First-principles data

Zn₃HgSSe₃ (space group Pm) by PET-OMAD-S (machine-learned potential) => bulk modulus 61 GPa
NbFe₂Ni₅ intermetallic (space group I4/mmm) by DFT (r2SCAN) => bulk modulus 201 GPa
D022-Mn₃Ga by DFT (PBEsol) (remark: not the ground state) => bulk modulus 197 GPa
MgCuSn₂ intermetallic (space group Cmcm) by PET-OMat-S (machine-learned potential) => bulk modulus 53 GPa
Ni6IrCo (space group P4/mmm) by MACE-MPA-0 (machine-learned potential) => bulk modulus 235 GPa
Ba₄Al intermetallic (space group I4/m), keeping the Ba₄Ga lattice by DFT (PBEsol) => bulk modulus 13 GPa
ZrPt₆Ag intermetallic (space group P4/mmm) by EAM (force field) => bulk modulus 188 GPa
Rh₄AuMg₃ intermetallic (space group P4/mmm) by PET-OMat-S (machine-learned potential) => bulk modulus 131 GPa
MnAuNiAl intermetallic (space group Pmmm) by DFT (r2SCAN) (remark: not the ground state; doubtful: it relaxed to a cell whose proportions differ from the given one's by over 8%) => bulk modulus 142 GPa
molybdenum chromium tantalum nitride (Mo₂CrTaN₄) (space group P3̄m1), keeping the Mo₂CrRuN₄ lattice by hybrid DFT (HSE06) => bulk modulus 393 GPa
Hf2Si (space group P-62m) by DFT (PBEsol) => bulk modulus 147 GPa
BeNa₂GeO₄ (space group I4̄), keeping the BeAg₂GeO₄ lattice by SevenNet-0 (machine-learned potential) => bulk modulus 70 GPa
Zr₂IrCo₃ intermetallic (space group R3̄m) by PET-OMat-S (machine-learned potential) => bulk modulus 180 GPa
Ti₄MoWNi₂ intermetallic (space group P4/mmm) by SevenNet-l3i5 (machine-learned potential) => bulk modulus 176 GPa
VIr2 (space group Cmcm) by SevenNet-0 (machine-learned potential) => bulk modulus 289 GPa
Ga2B2N3P (space group R3m) by PET-OMAD-S (machine-learned potential) => bulk modulus 195 GPa
rock-salt GaTe (space group Fm-3m) by DFT-LDA => bulk modulus 62 GPa; vs experimental value: GaTe (C2/m): bulk modulus 30 GPa (lattice constants under pressure)
Cd3HgS3Se (space group Amm2) by PET-OMat-S (machine-learned potential) => bulk modulus 50 GPa
Ru₈Ga intermetallic (space group I4/mmm), keeping the Cu₈Ga lattice by DFT (r2SCAN) => bulk modulus 572 GPa
YCrPt6 (space group P4/mmm) by DFT (PBEsol) => bulk modulus 222 GPa
tungsten platinum germanide (WPtGe) (space group Pnma) by DFT (r2SCAN) => bulk modulus 243 GPa
SrMoPO₂ (space group P4/mmm) by PET-OMAD-S (machine-learned potential) => bulk modulus 148 GPa
LaPt₄Ag intermetallic (space group F4̄3m) by hybrid DFT (HSE06) => bulk modulus 168 GPa
In2Al4As3Bi3 (space group P3m1) by DFT (r2SCAN) => bulk modulus 52 GPa
C₅H₅NSe₃ (space group P1̄) by rVV10 => bulk modulus 14 GPa
ordered ZnS₀.₅Te₀.₅ (space group I4̄2d) by PET-MAD-S 1.6+D3(BJ) (machine-learned potential) => bulk modulus 61 GPa
HfIr (space group P4/mmm) by DFT (PBEsol) => bulk modulus 227 GPa
NbPt₂ intermetallic (space group Fd3̄m), keeping the NbNi₂ lattice by DFT (PBEsol) => bulk modulus 813 GPa
MnCoAl intermetallic (space group I4mm) by DFT (PBEsol) => bulk modulus 159 GPa
Na₅FCl₄ (space group I4/mmm) by SevenNet-l3i5+D3(BJ) (machine-learned potential) => bulk modulus 26 GPa
CdGaSbSe (space group R3m) by PET-OMat-S (machine-learned potential) => bulk modulus 42 GPa
Cd4MnSe4Te (space group I-4) by hybrid DFT (HSE06) => bulk modulus 48 GPa